DFT-HSE06 gives thallium metaniobate (TlNbO3) [#99] a lattice constant a of 3.805 Å, a c lattice constant of 5.724 Å, a ρ_calc of 6.920 g/cc and a mean nearest-neighbor separation of 2.067 Å.
DFT-r2SCAN predicts that NiRhYLa [#38] has a lattice constant a of 4.194 Å, a b lattice parameter of 3.873 Å, a c lattice constant of 10.76 Å, a ρ_calc of 7.403 g/cc and a mean nearest-neighbor separation of 2.817 Å.
DFT-r2SCAN gives GaZn2Ti3 [#123] (+0.75% (001) biaxial strain) a lattice constant a of 2.835 Å, a c lattice constant of 11.45 Å, a ρ_calc of 6.211 g/cc, a mean nearest-neighbor separation of 2.764 Å, a minimum first-shell distance around Ti of 2.757 Å and a maximum distance from Ti to its first-shell neighbors of 2.835 Å.
DFT-r2SCAN gives Mg2Zn3Se4Te [Imm2] a lattice constant a of 4.139 Å, a b lattice parameter of 4.158 Å, a c lattice constant of 29.44 Å, a ρ_calc of 4.511 g/cc, a mean nearest-neighbor separation of 2.519 Å and a minimum first-shell distance around Zn of 2.478 Å.
DFT-PBEsol gives HfPtSi [Pnma] a lattice constant a of 6.519 Å, a b lattice parameter of 3.867 Å, a c lattice constant of 7.495 Å, a ρ_calc of 14.12 g/cc and a mean nearest-neighbor separation of 2.546 Å. In the lab, it shows a = 6.549, b = 3.883, c = 7.506 Å (powder XRD, on the paper's own axes).
DFT-PBEsol gives VTl2F6 [#225] (uniaxial [111] strain of -0.8%) a lattice constant a of 8.487 Å, a ρ_calc of 6.234 g/cc, a mean nearest-neighbor separation of 2.103 Å, a minimum first-shell distance around Tl of 3.002 Å, a maximum distance from Tl to its first-shell neighbors of 3.024 Å and a mean ε_trans of 0.309 %.
DFT-r2SCAN gives Mo2Si3C5 [#160] a lattice constant a of 3.108 Å, a c lattice constant of 40.44 Å, a ρ_calc of 4.951 g/cc, a mean nearest-neighbor separation of 1.924 Å, a minimum first-shell distance around C of 1.888 Å and a maximum distance from C to its first-shell neighbors of 2.118 Å.
DFT-r2SCAN gives strontium dioxide (SrO2) [#63] (uniaxial [001] strain of +2.25%) a lattice constant a of 5.124 Å, a b lattice parameter of 8.233 Å, a c lattice constant of 5.003 Å, a ρ_calc of 3.764 g/cc, a mean nearest-neighbor separation of 1.826 Å and a minimum first-shell distance around O of 1.495 Å. Experiment gives unstrained SrO2 (tetragonal, I4/mmm) a density of 4.7 g/cm³.
DFT-r2SCAN predicts that Mg5SeTe4 [I-4m2] has a lattice constant a of 4.510 Å, a c lattice constant of 31.61 Å, a ρ_calc of 3.671 g/cc, a mean nearest-neighbor separation of 2.739 Å, a minimum first-shell distance around Te of 2.784 Å and a maximum distance from Te to its first-shell neighbors of 2.791 Å.
DFT-r2SCAN predicts that zinc-blende BeS [F-43m] (-0.5% biaxial strain in the (111) plane) has a lattice constant a of 4.860 Å, a ρ_calc of 2.377 g/cc, a mean nearest-neighbor separation of 2.102 Å, a minimum first-shell distance around S of 2.102 Å, a maximum distance from S to its first-shell neighbors of 2.110 Å and a lattice strain perpendicular to the (111) planes of 0.185 %. Measurements on unstrained BeS (cubic, F-43m) find a density of 2.36 g/cm³ (298 K). Measurements on unstrained BeS (zincblende, F-43m) find a = 4.85 Å (298 K).
DFT-r2SCAN gives Al2GaP3 [#156] a lattice constant a of 3.865 Å, a c lattice constant of 9.462 Å, a ρ_calc of 2.939 g/cc, a mean nearest-neighbor separation of 2.365 Å, a minimum first-shell distance around P of 2.364 Å and a maximum distance from P to its first-shell neighbors of 2.371 Å.
rVV10 gives MoV2S6 [R-3] (+0.8% uniaxial strain along [11-20]) a lattice constant a of 5.612 Å, a c lattice constant of 17.65 Å, a ρ_calc of 4.020 g/cc, a mean nearest-neighbor separation of 2.384 Å, a minimum first-shell distance around Mo of 2.435 Å and a maximum distance from Mo to its first-shell neighbors of 2.439 Å.
DFT-r2SCAN gives CrB-type YGe [#63] a lattice constant a of 4.280 Å, a b lattice parameter of 10.73 Å, a c lattice constant of 3.958 Å, a ρ_calc of 5.900 g/cc, a mean nearest-neighbor separation of 2.829 Å and a minimum first-shell distance around Ge of 2.687 Å. In the lab, it shows a = 4.262, b = 10.694, c = 3.941 Å (powder, diffraction, on the paper's own axes).
DFT-r2SCAN predicts that CuPdV3 [#107] has a lattice constant a of 3.017 Å, a c lattice constant of 14.48 Å, a ρ_calc of 8.133 g/cc and a mean nearest-neighbor separation of 2.563 Å.
DFT-r2SCAN predicts that TiGeO4 [#119] (-3.6% (110) biaxial strain) has a lattice constant a of 3.707 Å, a c lattice constant of 9.265 Å, a ρ_calc of 4.824 g/cc, a mean nearest-neighbor separation of 1.873 Å, a minimum first-shell distance around Ti of 1.911 Å and a maximum distance from Ti to its first-shell neighbors of 1.973 Å.
DFT-r2SCAN predicts that VNb3Ta2C6 [#156] has a lattice constant a of 3.136 Å, a c lattice constant of 15.27 Å, a ρ_calc of 9.750 g/cc and a mean nearest-neighbor separation of 2.201 Å.
DFT-r2SCAN predicts that Zn3Hg2CdTe6 [#156] has a lattice constant a of 4.474 Å, a c lattice constant of 22.09 Å, a ρ_calc of 6.398 g/cc and a mean nearest-neighbor separation of 2.719 Å.
DFT-r2SCAN predicts that SiGeO4 [Cc] (+1.6% biaxial strain in the (001) plane) has a lattice constant a of 5.072 Å, a b lattice parameter of 9.008 Å, a c lattice constant of 8.383 Å, a ρ_calc of 2.856 g/cc, a minimum first-shell distance around Si of 1.619 Å and a lattice strain perpendicular to the (001) planes of -0.364 %.
DFT-r2SCAN gives Ni2CoFe [#123] (-2% (001) biaxial strain) a lattice constant a of 3.412 Å, a c lattice constant of 3.651 Å, a ρ_calc of 9.070 g/cc, a mean nearest-neighbor separation of 2.413 Å, a minimum first-shell distance around Fe of 2.413 Å and a maximum distance from Fe to its first-shell neighbors of 2.499 Å.
DFT-r2SCAN gives yttrium sesquioxide (Y2O3) [#60] (pressurized to 20 GPa) a lattice constant a of 8.007 Å, a b lattice parameter of 5.576 Å, a c lattice constant of 5.695 Å, a ρ_calc of 5.898 g/cc, a mean nearest-neighbor separation of 2.169 Å and a minimum first-shell distance around Y of 2.169 Å. As measured, Y2O3 (bcc, Ia-3) at ambient pressure has a density of 5.03 g/cm³.
DFT-r2SCAN predicts that Mn2PtGe [P4/mmm] has a lattice constant a of 3.927 Å, a c lattice constant of 3.864 Å, a ρ_calc of 10.52 g/cc, a mean nearest-neighbor separation of 2.755 Å, a minimum first-shell distance around Mn of 2.755 Å and a maximum distance from Mn to its first-shell neighbors of 2.777 Å.
DFT-HSE06 gives HgCd2MgSe4 [#121] (-1.2% (001) biaxial strain) a lattice constant a of 6.022 Å, a c lattice constant of 12.43 Å, a ρ_calc of 5.638 g/cc, a mean nearest-neighbor separation of 2.605 Å, a minimum first-shell distance around Cd of 2.651 Å and a maximum distance from Cd to its first-shell neighbors of 2.651 Å.
DFT-r2SCAN predicts that Mo3TiSi2C6 [#156] (uniaxial [0001] strain of -0.75%) has a lattice constant a of 3.166 Å, a c lattice constant of 16.53 Å, a ρ_calc of 5.368 g/cc, a mean nearest-neighbor separation of 1.949 Å, a minimum first-shell distance around Ti of 1.977 Å and a maximum distance from Ti to its first-shell neighbors of 2.118 Å.
DFT-r2SCAN predicts that WTiSi4 [#22] has a lattice constant a of 4.656 Å, a b lattice parameter of 8.262 Å, a c lattice constant of 8.519 Å, a ρ_calc of 6.973 g/cc and a mean nearest-neighbor separation of 2.501 Å.